Calculated properties

- CaMoS2Cl (I-4m2, no. 119), uniaxial strain ∥ [100]: +3%: LDA density of electronic states g(E) within roughly 0.2 eV on either side of the Fermi level 0.600 states/eV per atom, σ (uniaxial, tension positive) 1.922 GPa
- Ca3AsSb (Pmm2), +1% biaxial strain in the (001) plane: GGA-PBE (remark: doubtful) me* 0.77 mₑ
- zincblende copper(I) chloride (F-43m, no. 216), under biaxial strain of +1.5% in the (110) plane: MS2 cell volume per atom 19.5 A^3/atom [observed: unstrained CuCl (F-43m): volume 19.90 Å³/atom (diffraction)]
- bridgmanite (MgSiO3) (Pnma): MACE-MPA-0 (machine-learned potential) formation energy -2.74 eV/atom [observed: formation enthalpy -1445.1 kJ/mol (perovskite (orthorhombic), 298 K)]